Q: What does SevenNet-l3i5 (machine-learned potential) give for PbSrIr2O6 [P-6m2] (remark: without LO-TO splitting)?
A: The highest Γ-point phonon frequency is 693 1/cm.

Q: What does GGA-PBE give for CsCl-type BeNi (remark: without LO-TO splitting)?
A: The highest Γ-point phonon frequency is 480 1/cm.

Task: estimate the r²SCAN result for CsCl-type CsBr [Pm$\bar{3}$m] (remark: without LO-TO splitting).
Answer: highest Γ-point phonon frequency 71 1/cm
Measurements on it find a highest zone-centre phonon of 76.39 cm⁻¹ (measured phonon dispersion).

Q: What does MACE-MPA-0 (machine-learned potential) give for cobalt platinum nickel silicide (CoPt$_2$NiSi$_4$) [Pm] (remark: without LO-TO splitting)?
A: The highest Γ-point phonon frequency is 382 1/cm.

Task: estimate the EAM (force field) result for CuAl intermetallic [Pm$\bar{3}$m] (constrained to the NiAl lattice) (remark: without LO-TO splitting).
Answer: highest Γ-point phonon frequency 271 1/cm

Task: estimate the PET-MAD-S 1.6 (machine-learned potential) result for a sheet of WReO6 (remark: without LO-TO splitting).
Answer: highest Γ-point phonon frequency 1045 1/cm

Q: What does SevenNet-l3i5+D3(BJ) (machine-learned potential) give for CaHBr [P4/nmm] (-1% biaxial strain in the (001) plane) (remark: without LO-TO splitting)?
A: The highest Γ-point phonon frequency is 1179 1/cm.

Q: What does PET-OMat-S (machine-learned potential) give for EuZnSiSe$_4$ [Ama2] (remark: without LO-TO splitting)?
A: The highest Γ-point phonon frequency is 407 1/cm.

Task: estimate the PET-OMat-S (machine-learned potential) result for nickel cadmium germanide (NiCdGe$_8$) [C222] (remark: without LO-TO splitting).
Answer: highest Γ-point phonon frequency 208 1/cm

Task: estimate the GGA-PBEsol result for lithium cadmium germanide (Li$_2$CdGe) [Fm$\bar{3}$m] (remark: without LO-TO splitting).
Answer: highest Γ-point phonon frequency 333 1/cm

Q: What does PET-OMat-S (machine-learned potential) give for RuCoNiSi6 [Imm2] (remark: without LO-TO splitting)?
A: The highest Γ-point phonon frequency is 363 1/cm.

Task: estimate the GGA-PBE result for sodium yttrium fluoride (NaYF$_4$) [R$\bar{3}$m] (remark: doubtful; without LO-TO splitting).
Answer: highest Γ-point phonon frequency 442 1/cm